Computed values

PBE+D4 gives Bi2Sb2Se3Te3 (R3m) (-3% biaxial strain in the (0001) plane) (remark: doubtful: the gap is so narrow that the bands may be inverted) a hole mass (harmonic mean over directions) of 0.130 m_e. PBE predicts that a sheet of ordered InSe₀.₅S₀.₅ has a mean in-plane Young's modulus of the sheet of 49.58 N/m. MACE-MPA-0 (machine-learned potential) gives Y2Tl5In (I4/mmm) a lowest optical phonon at the zone centre (negative if imaginary) of 32.92 cm⁻¹. PBE predicts that AlSb (F-43m) has a volume of 30.1 Å³ per atom. Experiment gives AlSb (F-43m) a volume of 28.86 Å³/atom (diffraction). r2SCAN gives BaSe (Fm3̄m, No. 225) (using the BaS cell parameters) a mean distance to the nearest neighbour of 3.221 Å and a mean distance from the Se site to its 6 nearest neighbours of 3.221 Å. r2SCAN+D3(BJ) predicts that ordered AlTe₀.₂₅Se₀.₅S₀.₂₅ (P3m1, No. 156) (remark: doubtful: it includes the strain energy of another functional's geometry) has an energy of formation of -0.73 eV per atom. PW91 gives W₆Ir₅Pt (Pmm2, No. 25) a density of states within about 0.4 eV of the Fermi level of 0.598 states/eV per atom. PBE gives CoSbO₄ (I4̄m2, No. 119) (under biaxial strain of +1.6% in the (100) plane) (remark: doubtful) a largest spin moment on one atom of 0.935 μB. PBEsol predicts that Fe2Co5Ni (P4/mmm) (-1% uniaxial strain along [001]) has a density of states within about 0.2 eV of the Fermi level of 1.115 states/eV per atom, a spin polarisation near the Fermi level of -59.75 %, a largest spin moment on one atom of 2.339 μB, an energy relative to the unstrained cell of 0.692 meV/atom and a uniaxial stress, positive in tension of -1.844 GPa. PBE0@PBE gives ordered Hg₀.₁₂₅Zn₀.₈₇₅Te (Pm, No. 6) a theoretical smallest direct gap of 2.358 eV. PBEsol predicts that ZrTi₂N₃ (P3̄m1, No. 164) has a density of states within about 0.2 eV of the Fermi level of 0.354 states/eV per atom. r2SCAN gives GaVSe4 (Cmmm) a density of states within about 0.2 eV of the Fermi level of 0.561 states/eV per atom, a spin polarisation near the Fermi level of 50.13 % and a largest spin moment on one atom of 1.288 μB.